First-principles data

At the MACE-MPA-0 (machine-learned potential) level, Nb3W13 in Amm2 shows a volume of 16 Å³ per atom.

According to DFT-PBEsol, PtAgHg3Cu3 in Pmmm has a volume of 16 Å³ per atom.

According to PET-OMat-S (machine-learned potential), Sc2IrPt3 in R-3m has a volume of 17 Å³ per atom.

At the DFT-PBEsol level, BaInAlTe4 in P4/nbm shows a volume of 36 Å³ per atom.

According to BEEF-vdW, Ru8Si3Ge in Pm has a volume of 14 Å³ per atom.

At the DFT (r2SCAN) level, Ir2AuSi2 in I4/mmm shows a volume of 15 Å³ per atom.

According to DFT (r2SCAN), TiNiAs in Pnma has a volume of 14 Å³ per atom.

At the HSE06+D3 level, SnAsS in P-1 shows a volume of 28 Å³ per atom.

According to DFT-PBEsol, Y2IrNiAl in Imm2 has a volume of 19 Å³ per atom.

At the DFT-PBEsol level, Ni2Ag2In5Bi in P3m1 shows a volume of 21 Å³ per atom.

According to MS-PBEl, Hf3TiC3N in Amm2 has a volume of 12 Å³ per atom.

According to MACE-MPA-0 (machine-learned potential), Co4CuAgSn8 in C2/m has a volume of 20 Å³ per atom.

At the PET-OMat-S (machine-learned potential) level, Li2MgZnN2 in R3m shows a volume of 10 Å³ per atom.

At the PET-OMAD-S (machine-learned potential) level, Mg2RhSi in P6_3/mmc shows a volume of 16 Å³ per atom.

At the PET-OMat-S (machine-learned potential) level, FeCo2 in P-3m1 shows a volume of 11 Å³ per atom.

According to DFT (r2SCAN), BaPbTa2O6 in P4/mmm has a volume of 14 Å³ per atom.

At the DFT (r2SCAN) level, delta-hafnium nitride shows a volume of 12 Å³ per atom. As measured, HfN (Fm-3m) has a volume of 11.53 Å³/atom (diffraction).

At the EAM (force field) level, Ta2W3 in P4/mmm shows a volume of 17 Å³ per atom.

According to DFT-PBEsol, Na3LiPo4Se4S4 in C222 has a volume of 24 Å³ per atom.

At the DFT-PBEsol level, CuInTeS in P1 shows a volume of 25 Å³ per atom.

At the DFT (r2SCAN) level, HfPTe in Immm shows a volume of 23 Å³ per atom.

At the SevenNet-l3i5 (machine-learned potential) level, Cs2AgCuBr3Cl3 in Fmm2 shows a volume of 32 Å³ per atom.

At the PET-OMAD-S (machine-learned potential) level, ScNbGe in P4/nmm shows a volume of 19 Å³ per atom.

According to DFT-PBEsol, Cs2AgPbBrCl5 in I4 has a volume of 31 Å³ per atom.